Simulation summary

Crystal  Symmetry  System  Theory  Remark  Highest zone-center phonon [cm-1]  measured
alpha-Ta$_{2}$C  -  -1.5% biaxial strain in the (0001) plane  DFT-r2SCAN  without LO-TO splitting  674  -
cubic perovskite CaSnO3  Pm-3m  -  DFT-PBEsol  without LO-TO splitting  742  -
Sn$_{3}$ZnO$_{4}$  P4mm  -  PBE+D3(BJ)  without LO-TO splitting  544  -
CaCdSi2O6  C2/c  on the lattice of CaZnSi2O6  DFT (LDA)  without LO-TO splitting  1118  -
Hf$_{2}$AgSb$_{3}$  P-4m2  -  DFT-PBEsol  without LO-TO splitting  177  -
InGaAlP3  P3m1  -  DFT-PBE  without LO-TO splitting  421  -
Sn$_{2}$CuPd$_{3}$  Immm  -  DFT-PBE  without LO-TO splitting  184  -
NiRuGe$_{2}$  P2$_{1}$  -  MACE-MPA-0 (machine-learned potential)  without LO-TO splitting  250  -
GaAlSb2  P3m1  -4.5% biaxial strain in the (11-20) plane, other dimensions held  PET-OMat-S (machine-learned potential)  without LO-TO splitting  344  -
rock-salt CrN  Fm-3m  -  DFT-PBE  not the ground state; doubtful; without LO-TO splitting  224  CrN (Fm-3m): highest zone-centre phonon 403 cm⁻¹ (film, 300 K, far-infrared ellipsometry)
ordered Cd$_{0.5}$Hg$_{0.5}$S  P3m1  +2% uniaxial strain along [0001], other dimensions held  PET-MAD-S 1.6 (machine-learned potential)  without LO-TO splitting  281  -
ScBN$_{2}$  P3m1  -  DFT-PBEsol  without LO-TO splitting  1065  -